Calculated properties

Gd2Ge2O7 (space group No. 12), (110) surface plane, 16.6 Å thin film by HSEsol => largest spin moment on one atom 6.927 μB
BaCrP2O7 (space group P-1) by PBEsol => largest spin moment on one atom 3.204 μB
Mn2CuAs2O8 (space group No. 2) by PBEsol => largest spin moment on one atom 3.885 μB
Cr6Rh5Pt intermetallic (space group No. 71), (001) surface plane, 5.6 Å thin film by v2-sregTM (remark: doubtful: the cells may be in different spin or electronic states, so their differences needn't come from the stated change) => largest spin moment on one atom 2.910 μB
AgC6F5 (space group Cmcm), B substituting for C (site 1 of 4), 8.33% B by r²SCAN+D3(BJ) => largest spin moment on one atom 0.137 μB
iridium fluoride (IrF4) (space group No. 43), (100) surface plane, 14.0 Å thin film by r2SCAN => largest spin moment on one atom 1.422 μB
barium osmium fluoride (BaOsF6) (space group No. 148), (11-20) surface plane, 11.2 Å thin film by r²SCAN+D3(BJ)-ATM => largest spin moment on one atom 1.187 μB
CaMn2Bi2 (space group P-3m1) by PBEsol => largest spin moment on one atom 3.920 μB; vs observed: ordered moment = 3.85 μB (trigonal CaAl2Si2-type, for Mn, neutron diffraction)
titanium vanadium oxide (TiVO4) (space group No. 51), (110) surface plane, 4.0 Å thin film by HISS => largest spin moment on one atom 0.798 μB
FeWO4Cl (space group No. 129), V_W^× defect, simulation box of 28 atoms by rVV10 (remark: not the ground state; doubtful: the result may have an error that comes from the set-up or the analysis) => largest spin moment on one atom 2.268 μB
Sr2NiO3Cl (space group No. 129), (100) surface plane, 7.6 Å thin film by HSE06 => largest spin moment on one atom 1.064 μB
Ga8Se3S5 (space group No. 1), V_Ga^× defect (site 1 of 8), simulation box of 32 atoms by PBEsol+D3(BJ) => largest spin moment on one atom 0.072 μB
CuNi2GeO6 (space group No. 146), V_Ni^× defect (site 1 of 2), simulation box of 40 atoms by HISS => largest spin moment on one atom 1.695 μB
zircon-type HoPO4 by HISS => largest spin moment on one atom 3.962 μB
Rb3NiO2, (100) film, about 9 Å thick, with Cs for the outermost Rb by MS-B86bl => largest spin moment on one atom 0.831 μB
CeTe2 (space group P4/nmm), neutral Te vacancy (8-fold site), 24-atom cell by PBEsol+SOC => largest spin moment on one atom 0.651 μB, largest orbital moment on one atom, in size 0.981 μB
thallium iron fluoride (TlFeF6) (space group No. 148) by TASK => largest spin moment on one atom 4.378 μB
Ca3Mn6SI17 (space group Cm) by BEEF-vdW => largest spin moment on one atom 4.387 μB
Eu2H3Cl (space group No. 164) by r2SCAN => largest spin moment on one atom 6.747 μB
Cd2SnO4 (space group Pbam), Au substituting for Sn, 1 in 4 by r2SCAN => largest spin moment on one atom 0.368 μB
BaGeOsO6 (space group No. 149), Cu_i^× defect, simulation box of 27 atoms by r2SCAN (remark: doubtful: differences from other cells or methods may come from unequal k-meshes, smearings or other settings) => largest spin moment on one atom 0.850 μB
ZnMoF6 (space group R-3), (11-20) surface, 7.8 Å film by HSE12s => largest spin moment on one atom 1.378 μB
V2Cl3Br3 (space group No. 189) by N12-SX => largest spin moment on one atom 1.828 μB
orthorhombic MgSiN2, Y_Mg defect, site fraction 1/8 by r²SCAN+rVV10 (remark: doubtful: differences from other cells or methods may come from unequal k-meshes, smearings or other settings) => largest spin moment on one atom 0.229 μB